Calculations on orthorhombic YSnRuO6 [#33] (double counting: following, bands: r2scan, kelvin: 600, wavelength: 633) with r2SCAN+DMFT at 600 K with no U on the anions, paramagnetic, from the conductivity under 0.5 eV (remark: as a metal, which may be false) yield a ħω_p (DMFT, σ(ω) integrated from 0 to 0.5 eV) of 0.86 eV.
Calculations on tetragonal Cd3Ga2Si2P4S4 [#81] with r²SCAN yield a cell volume per atom of 22.0 Å³/atom.
With r2SCAN+U, an upper bound, we obtain for tetragonal CaMg30TiO32 [#123] a stabilisation energy of the polar phase relative to the non-polar reference of 0.0 meV atom⁻¹ and a barrier height ΔE for switching the polarization from +P to −P of 0.0 meV atom⁻¹.
Calculations on monoclinic ScSb3Te6 [#12] (temperature: 300) with Boltzmann equation in r2SCAN+rVV10 (remark: relaxed again to a volume 8% larger than its try's) yield a Tr(κ_L)/3 at room temperature from DFT (r2SCAN) and the Boltzmann transport equation of 1.34 W/(m K), a κ_lat along the lowest-conductivity axis (T = 300 K, r2SCAN+rVV10) of 0.60 W/(m K), a lattice thermal conductivity anisotropy ratio κ_max/κ_min at room temperature (BTE, r2SCAN) of 2.96, a mean phonon Γ/ω (r2SCAN+vdW, 300 K) of 2.3 % and a fraction of the phonon thermal conductivity carried by interband tunneling at room temperature (r2SCAN BTE) of 11.14 %.
With r²SCAN, we obtain for monoclinic K4ZrTe4 [#14] a mass per unit volume of 3.17 g/cm^3, an energy relative to the most stable decomposition products of 10 meV atom⁻¹ and an atomization energy per atom of 3.26 eV per atom.
Calculations on the (102) facet of tetragonal InGaAl2Sb4 [#111] with r2SCAN+rVV10 yield a specific surface energy of 0.80 J/m^2.
Calculations on monoclinic La2InN3 [#15] with HSE06, on the structure from r2SCANh yield an ε_∞ (HSE06) of 7.17.
Calculations on orthorhombic Ir2PtInSn2 [#38] with r²SCAN yield a bulk modulus B_0 of 163 GPa.
Calculations on cubic FeCo10B3 [#225] with r²SCAN yield a maximum atomic magnetic moment μ_max of 3.12 Bohr magnetons, a μ_0M_s of 1.47 T, a magnitude of the spin polarization at the Fermi level of 68 % and a min(E_non-FM) − E_FM of 96 meV per magnetic atom.
With HSE, we obtain for orthorhombic Rb2SrBeI4Br2 [#36] a calculated band gap of 5.04 eV.
Calculations on trigonal LiCuMn7Te12 [#164] with r²SCAN yield a magnetic moment of 1.29 μ_B/atom.
Calculations on orthorhombic Bi3TeO7 [#20] with r²SCAN yield a transport spin polarization (negative if minority spins dominate) of 0.00 %, a lowest Drude plasma frequency in any crystal direction of 0.64 eV, a largest principal plasma frequency of 2.22 eV, a ρ_0λ of 76.7 10⁻¹⁶ Ω m², a resistivity times electron mean free path along the axis where the product is smallest of 30.2 10⁻¹⁶ Ω m² and a ρλ along the worst axis of 347.1 10⁻¹⁶ Ω m².
Calculations on rhombohedral Ba4NiFeRe2O12 [#166] with r²SCAN yield a calculated band gap of 0.00 eV.
Calculations on rhombohedral BeFeGeO4 [#146] with r2SCAN+U yield a formation energy from the elements of -2.10 eV per atom.
With HSE, we obtain for cubic CdTeSe [#198] a calculated band gap of 1.22 eV.
With r2SCAN+U, we obtain for Ca3Cr2Si3O12 [Ia-3d] a magnetic moment of 0.00 μ_B/atom.
With HSEsol, we obtain for trigonal BaSn2 [#164] a formation energy from the elements of -0.68 eV per atom.
With r²SCAN, we obtain for LuCu2ScS4 [P3m1] a cell volume per atom of 18.7 Å³/atom.
With r2SCAN, with independent particles, we obtain for cubic aluminum [#225] an imaginary part of the film's refractive index at 193 nm of 2.33, a real part of the film's complex refractive index at 193 nm of 0.15 and a thickness for OD 3 at 193 nm of 52 nm.
With r2SCAN+rVV10, we obtain for the (01-12) facet of rhombohedral Mg3Si2Te6 [#148] a specific surface energy of 0.42 J/m^2.
When CdTe (cubic, F-43m) is measured, the density is 5.87 g/cm³ (300 K). When CdTe (zinc blende, F-43m) is measured, the band gap is 1.5 eV. Calculations on cinnabar cadmium telluride with HSE06+D3 yield a calculated lowest direct bandgap of 1.23 eV, a mass per unit volume of 6.72 g/cm^3 and an energy relative to the most stable decomposition products of 57 meV atom⁻¹.
Calculations on the (311) facet of orthorhombic MgHgSb4 [#22] with r2SCAN+rVV10 yield a specific surface energy of 0.46 J/m^2.
With r²SCAN, we obtain for NaPb2LaSe4 [Imma] a mass per unit volume of 6.35 g/cm^3, an energy relative to the most stable decomposition products of 11 meV atom⁻¹ and an atomization energy per atom of 3.93 eV per atom.
Calculations on hexagonal zirconium difluoride [#194] with HSE06+D3 yield a dominant Raman peak frequency from the HSE06 hybrid functional of 456 cm⁻¹, an absolute Raman efficiency of the dominant line above 50 cm⁻¹ at the HSE06 level of 1962.4 10⁻⁹ per cm and steradian, a total Raman dS/dΩ (HSE06, non-LO modes with ω > 50 cm⁻¹) of 2043.2 10⁻⁹ per cm and steradian, a HSE06 area fraction of the strongest peak in the Raman spectrum of 96 % and a highest Γ-point phonon frequency without LO–TO splitting (HSE06) of 548 cm⁻¹.
With r2SCAN+rVV10, without spin-orbit coupling, at 300 K, we obtain for HfSn2S4 [Pnma] an electron density-of-states effective mass of 2.59 mₑ and a hole density-of-states effective mass of 1.66 mₑ.
Calculations on monoclinic RbCdInSe3 [#15] with r2SCAN+rVV10 yield a mass per unit volume of 4.84 g/cm^3, an energy relative to the most stable decomposition products of -6 meV atom⁻¹ and an atomization energy per atom of 3.14 eV per atom.
With r²SCAN, we obtain for cubic Au3Ge2Si3P6 [#217] a mass per unit volume of 6.38 g/cm^3 and an atomization energy per atom of 3.89 eV per atom.
With r2SCAN+rVV10, we obtain for orthorhombic Y2TeS2 [#71] an elastic shear modulus of 25 GPa and a Young's modulus of elasticity of 65 GPa.
With Meep, on r2SCAN with the gap of HSE06, we obtain for Sc3Pt2AuSnSb2 [P3m1] a WGP extinction ratio at 365 nm of 35.8 dB and a wire-grid transmission for the passed polarisation at 365 nm of 64 %.
Calculations on trigonal In2Sb2Te5 [#164] with r2SCAN+rVV10 yield a mass per unit volume of 5.95 g/cm^3, an energy relative to the most stable decomposition products of 16 meV atom⁻¹ and an atomization energy per atom of 2.84 eV per atom.
When LaBN2 (P-1) is measured, the volume is 12.64 Å³/atom (diffraction). Calculations on monoclinic LaBN2 [#4] with r2SCAN+rVV10 yield a cell volume per atom of 13.0 Å³/atom.
Calculations on Sc7O2N5 [R-3m] with r²SCAN yield an elastic shear modulus of 152 GPa and a Young's modulus of elasticity of 365 GPa.